Compound; Symmetry; Case; Method; Result; experiment
Rb2Sc2Bi2Se; I4/mmm; -; optPBE-vdW; volume per atom 35.4 Å3/atom; -
tetragonal GeLaMn2Si; I4mm; -; PBEsol; "near-Fermi-level density of states (DOS, window half-width ≈ 0.2 eV) 0.635 states/eV per atom; electron spin polarization in an energy window around E_F -11.09 %; largest atomic spin magnetic moment 1.900 Bohr magnetons; MAE (positive for easy axis) 0.368 meV per atom; MAE density (easy axis if positive) 3.482 MJ/m³; M_orb for the most magnetic atomic species 0.027 Bohr magnetons"; -
K2NiF4-type distrontium titanate; -; uniaxial [110] strain of +1.5%; PET-OMat-S (machine-learned potential); volume per atom 14.1 Å3/atom; unstrained Sr2TiO4 (I4/mmm): volume 13.58 Å³/atom (diffraction)
rhombohedral AlB5N4P2; R3; -; r2SCAN; electron effective mass m* 0.67 m0; -